Computed values

At the DFT-PBE level, ZnMg$_{5}$O$_{6}$ (space group C2/m) shows an E$_{f}$ of -2.45 eV/atom. When GaP (F-43m) is measured, the formation enthalpy is -100.2 kJ/mol, or -0.5193 eV/atom (zincblende, 298 K). According to PBE+D3(BJ), zinc-blende GaP (space group F-43m) (remark: doubtful: it includes the strain energy of another functional's geometry) has an E$_{f}$ of -0.40 eV/atom. According to MACE-MPA-0 (machine-learned potential), TiGe$_{3}$As$_{4}$O$_{2}$ (space group P1) has an E$_{f}$ of -0.60 eV/atom. In the lab, LaNi5 (P6/mmm) shows a formation enthalpy of -159 kJ/mol (298 K, aluminium solution calorimetry). According to PET-OMat-S (machine-learned potential), CaCu5-type LaNi5 (space group P6/mmm) has an E$_{f}$ of -0.28 eV/atom. At the PBE+D3(BJ) level, a 2D sheet of ReMoS$_{4}$ (space group Cm) (layer count 1) shows an E$_{f}$ of -0.62 eV/atom. According to DFT-PBE, Pt3Te4S2 (space group R3) (remark: doubtful: it includes the strain energy of another functional's geometry) has an E$_{f}$ of -0.28 eV/atom. According to PET-OMAD-S (machine-learned potential), Sn$_{4}$S$_{6}$TeSe (space group Cm) has an E$_{f}$ of -0.36 eV/atom. At the TPSS level, La3Pt3In2Ga (space group Amm2) (remark: doubtful: it includes the strain energy of another functional's geometry) shows an E$_{f}$ of -0.96 eV/atom. According to optB88-vdW, a 2D sheet of NbSe$_{2}$ (space group P6$_{3}$/mmc) (layer count 1) has an E$_{f}$ of -0.79 eV/atom. According to r2SCAN+D3(BJ), a 2D sheet of Nb$_{2}$PdS$_{3}$Se$_{3}$ (space group Cm) (layer count 1) has an E$_{f}$ of -0.83 eV/atom. At the DFT-r2SCAN level, TaCu$_{3}$Se$_{4}$ (space group P$\bar{4}$3m) (remark: doubtful: it includes the strain energy of another functional's geometry) shows an E$_{f}$ of -0.60 eV/atom. At the optB88-vdW level, a 2D sheet of YLaO$_{2}$I$_{2}$ (space group Imma) (layer count 1) (remark: doubtful: it includes the strain energy of another functional's geometry) shows an E$_{f}$ of -3.16 eV/atom. At the DFT-r2SCAN level, SnZrGeSiO$_{8}$ (space group Imm2) shows an E$_{f}$ of -2.43 eV/atom. When La2S3 (Pnma) is measured, the formation enthalpy is -1184 kJ/mol. According to MACE-MPA-0 (machine-learned potential), α-La$_{2}$S$_{3}$ has an E$_{f}$ of -2.21 eV/atom. According to PET-OMat-S (machine-learned potential), GaInSeTe (space group R3m) (remark: doubtful: it includes the strain energy of another functional's geometry) has an E$_{f}$ of -0.43 eV/atom. According to DFT (LDA), TiSi4C5 (space group R3m) (remark: doubtful: it includes the strain energy of another functional's geometry) has an E$_{f}$ of -0.17 eV/atom.